Simulation summary

Within DFT-PBE, ScYGaN3 [P3m1] (remark: doubtful: it includes the strain energy of another functional's geometry) is found to have an E$_f$ of -1.12 eV per atom. AlB3N4 [P-43m] was studied in DFT-PBEsol, where its maximum zone-centre phonon frequency ω$_{max}$ of the modelled cell equals 1019 cm^-1 and its ΔH$_{mix}$ relative to BN (F$\bar{4}$3m) and AlN (F$\bar{4}$3m) equals 299.8 meV/atom. Within TPSS, Na$_4$I$_3$Br [Pm$\bar{3}$m, #221] is found to have a ΔH$_{mix}$ relative to NaI (Fm$\bar{3}$m) and NaBr (Fm$\bar{3}$m) of 11.60 meV/atom. RbO$_3$Br [R3m, #160] (biaxially strained by +1% in the (0001) plane) was studied in GW (G0W0@PBE), where its calculated E$_g$ equals 6.44 eV. As measured, unstrained NaCl (NaCl type, Fm-3m) has a band gap of 8.5 eV. Within DFT-HSE06, rock-salt NaCl (biaxially strained by +1.5% in the (001) plane) is found to have a calculated E$_g$ of 6.50 eV. Within DFT-PBEsol, HfZr2N3 [P-3m1] is found to have an electronic density of states near the Fermi level (within about 0.2 eV) of 0.304 states/eV per atom, a Hill-averaged shear modulus G$_H$ of 164.7 GPa, a Hill-averaged Young's modulus of 411.4 GPa, an elastic constant C$_{11}$ of 483.3 GPa, an elastic constant C$_{12}$ of 149.9 GPa and an elastic constant C$_{13}$ of 187.7 GPa. Al$_3$P$_2$N [P3m1, #156] was studied in PET-OMat-S (machine-learned potential), where its volume per atom equals 17.2 Å³ per atom. Within PET-MAD-S 1.6 (machine-learned potential), rock-salt LiCl [Fm$\bar{3}$m, #225] (biaxially strained by +1.5% in the (110) plane) is found to have a strain energy of 1.728 meV/atom and a ⟨σ$_∥$⟩ (tension positive) of 1.080 GPa. In the lab, BP (zincblende, F-43m) shows an electron mass of 0.67 m_e (300 K). Within GFN1-xTB (tight binding), wurtzite BP is found to have an average electron effective mass of 0.54 m_e. Within DFT (LDA), RbLiSe [P4/nmm] is found to have a volume per atom of 24.3 Å³ per atom. NbMo$_2$ [I4/mmm, #139] was studied in DFT-r2SCAN, where its bulk elastic modulus equals 240 GPa. NaLaS$_2$ [R$\bar{3}$m, #166] was studied in revTPSS, where its calculated minimum direct energy gap equals 3.014 eV. Experimentally, SrCl2 (Fm-3m) has a band gap of 7.5 eV. Within optB88-vdW, cubic SrCl$_2$ is found to have a calculated minimum direct energy gap of 5.624 eV. When unstrained Ag (Fm-3m) is measured, the plasma energy is 8.9 eV (Drude fit to optical data), the plasma energy is 9 eV and the plasma energy is 9.2 eV (Drude fit with constant interband permittivity). Within PBE+D3(BJ), face-centered cubic Ag (biaxially strained by -3% in the (001) plane) is found to have an electronic density of states near the Fermi level (within about 0.2 eV) of 0.261 states/eV per atom, a Fermi velocity averaged over the Fermi surface of 14.25 10⁵ m/s, a directionally averaged bare plasma frequency of 9.279 eV, an intraband plasma frequency ω$_p$ (E ∥ ab) of 9.270 eV, a c-axis Drude plasma frequency of 9.296 eV and a ρ × λ (directional average) of 8.329 10⁻¹⁶ Ω m². Experiment gives unstrained LiI (Fm-3m) a volume of 27.00 Å³/atom (diffraction). cubic LiI (-2% axial strain in the [001] direction) was studied in DFT-PBEsol, where its volume per atom equals 25.4 Å³ per atom. Experimentally, unstrained CaF2 (Fm-3m) has a band gap of 11.8 eV. Within GLLB-SC, cubic CaF$_2$ (biaxially strained by +2% in the (111) plane) is found to have a calculated E$_g$ of 12.95 eV. Heusler LuCu$_2$In was studied in PET-OMAD-S (machine-learned potential), where its polycrystalline P-wave velocity equals 3.752 km s⁻¹, its polycrystalline transverse sound velocity equals 1.896 km s⁻¹ and its Debye temperature from elastic wave velocities equals 246.4 K. SnIn$_2$ [Fm$\bar{3}$m, #225] was studied in DFT-r2SCAN, where its volume per atom equals 30.8 Å³ per atom. Pt$_2$Al$_3$ [P$\bar{3}$m1, #164] (-0.5% axial strain in the [0001] direction) was studied in DFT-PBEsol, where its electronic density of states near the Fermi level (within about 0.2 eV) equals 0.174 states/eV per atom, its directionally averaged bare plasma frequency equals 5.436 eV, its intraband plasma frequency ω$_p$ (E ∥ ab) equals 5.917 eV, its c-axis Drude plasma frequency equals 4.316 eV, its ρ × λ (directional average) equals 17.07 10⁻¹⁶ Ω m² and its basal-plane resistivity scaling figure of merit (ρ$_{0λ}$) equals 14.39 10⁻¹⁶ Ω m². AuCuIn [F$\bar{4}$3m, #216] was studied in DFT-r2SCAN, where its electronic density of states near the Fermi level (within about 0.2 eV) equals 0.385 states/eV per atom and its Fermi velocity averaged over the Fermi surface equals 11.24 10⁵ m/s. In experiments on unstrained LaH2 (Fm-3m), the resistivity is 30 μΩ cm (295 K). Within DFT-PBEsol, cubic LaH$_2$ (biaxially strained by -1% in the (001) plane) is found to have a wavenumber of the lowest-lying optical phonon at the Brillouin zone centre (negative if imaginary) of 846.9 cm^-1, a phonon-induced electrical resistivity parallel to the basal plane at 300 K of 15.70 micro-ohm cm, a c-axis ρ$_e$-ph at 300 K of 16.86 micro-ohm cm, an e-ph coupling constant of 0.197 and a mean free path of electrons at 300 K of 10.59 nm. Al$_2$BSb$_3$ [P3m1, #156] was studied in PET-OMAD-S (machine-learned potential), where its volume per atom equals 25.2 Å³ per atom. When HgTe (zinc blende, F-43m) is measured, the highest zone-centre phonon is 116 cm⁻¹ (film, 1.5 K, resonant Raman scattering). cubic HgTe [F$\bar{4}$3m, #216] (external pressure of 2 GPa) was studied in DFT-PBEsol (remark: without LO-TO splitting), where its highest phonon wavenumber at q = 0 (without LO–TO splitting) equals 121 cm^-1. wurtzite ZnS (biaxially strained by +2% in the (0001) plane) was studied in Stillinger-Weber (force field), where its strain energy equals 4.538 meV/atom and its ⟨σ$_∥$⟩ (tension positive) equals 1.875 GPa. GaAu [P4/nmm, #129] was studied in DFT-PBE, where its electronic density of states near the Fermi level (within about 0.2 eV) equals 0.300 states/eV per atom. In the lab, unstrained SiO2 (P42/mnm) shows an optical gap of 8.75 eV (single crystal, 290 K, optical absorption threshold). beta-cristobalite SiO2 [I-42d] (+1.5% biaxial strain in the (001) plane) was studied in HSE06@PBE, where its calculated minimum direct energy gap equals 7.627 eV. D022 NbAl$_3$ [I4/mmm, #139] (under uniaxial strain of +2% in the [110] direction, other dimensions fixed) was studied in optB88-vdW, where its electronic density of states near the Fermi level (within about 0.2 eV) equals 0.130 states/eV per atom. In experiments on CdTe (F-43m), the volume is 34.01 Å³/atom (diffraction). zinc-blende CdTe [F-43m] was studied in DFT-r2SCAN, where its volume per atom equals 35.0 Å³ per atom. Nb$_3$Ag [Cmmm, #65] was studied in DFT-r2SCAN, where its electronic density of states near the Fermi level (within about 0.2 eV) equals 0.708 states/eV per atom, its Fermi velocity averaged over the Fermi surface equals 4.612 10⁵ m/s, its directionally averaged bare plasma frequency equals 5.621 eV and its ρ × λ (directional average) equals 9.786 10⁻¹⁶ Ω m². GaAl$_2$N$_3$ [I4/mmm, #139] (biaxially strained by -1.5% in the (100) plane) was studied in CHGNet 0.3.0 (machine-learned potential), where its strain energy equals 6.063 meV/atom and its ⟨σ$_∥$⟩ (tension positive) equals -6.946 GPa. Ti$_2$CN [R3m, #160] was studied in PET-OMat-S (machine-learned potential), where its E$_f$ equals -0.88 eV per atom. Within DFT-PBEsol, HfTa$_2$CN$_2$ [P3m1, #156] is found to have an electronic density of states near the Fermi level (within about 0.2 eV) of 0.363 states/eV per atom, a Hill-averaged shear modulus G$_H$ of 173.7 GPa, a Hill-averaged Young's modulus of 441.4 GPa, an elastic constant C$_{11}$ of 540.0 GPa, an elastic constant C$_{12}$ of 178.5 GPa and an elastic constant C$_{13}$ of 242.8 GPa.